DFT results

* monoclinic GeReS$_{3}$ (#14): DFT-r2SCAN volume 20.9 Å³/atom
* Mo8O21 (R-3m): r²SCAN+U density 3.67 g/cm³, energy above competing phases 46 meV/atom
* CeCoB4 (Pbam): DFT-r2SCAN energy of formation -0.52 eV/atom
* monoclinic Cu$_{2}$O$_{6}$Ru (#10): DFT-r2SCAN volume 11.8 Å³/atom
* hexagonal NiPt (#194): DFT-r2SCAN net moment 0.57 μB/atom; vs observed: Ni0.5Pt0.5 (alloy, Fm-3m): saturation moment per atom = 0.22 μB (average moment per atom)
* monoclinic AgAuO$_{2}$Pt (#12): DFT-r2SCAN volume 13.6 Å³/atom
* triclinic C$_{20}$H$_{18}$O$_{2}$N$_{4}$ (#2): G0W0 with the Bethe-Salpeter equation (from r²SCAN) energy of the lowest direct exciton by G0W0 and the Bethe-Salpeter equation 1.96 eV, theoretical binding energy of the exciton that the optical gap counts 0.41 eV, binding energy of the lowest singlet exciton on G0W0's levels 0.41 eV
* hexagonal Fe$_{3}$SiTi$_{2}$ (#194): DFT-PBEsol largest atomic moment 1.43 μB, magnetisation 0.56 T, size of the spin polarisation at Fermi level 14 %, lead of parallel spins over the best other order 6 meV per magnetic atom
* Au2S (Pn-3m): r²SCAN+rVV10 theoretical band gap 2.31 eV
* tetragonal CoGa$_{4}$Ru$_{3}$ (#123): DFT-r2SCAN bulk modulus 207 GPa
* orthorhombic Hf$_{3}$Zn$_{11}$ (100) surface (#71): DFT-r2SCAN surface energy 1.59 J/m2
* LiCaP (P63/mmc): LAK energy of formation -1.13 eV/atom
* trigonal Bi$_{6}$Mg$_{10}$MnTe$_{2}$ (#156): r²SCAN+rVV10 net moment per magnetic atom with spins free to turn 0.00 μB
* monoclinic GeNiO$_{5}$Ti (#9): r²SCAN+U volume 10.1 Å³/atom
* Nb3CrMn2AlSi2 (Amm2), (140) surface: DFT-r2SCAN surface energy 2.17 J/m2
* orthorhombic GeNb$_{8}$ (#69): r²SCAN+DMFT at 600 K with a fixed double counting, paramagnetic paramagnet's gap by DMFT 0.0 eV, mass enhancement by DMFT 1.10, electronic heat capacity coefficient γ by DMFT, per formula unit 19.8 mJ/(mol K²), largest instantaneous local moment along one axis by DMFT 1.72 μB, paramagnet's largest lasting local moment along one axis by DMFT 0.10 μB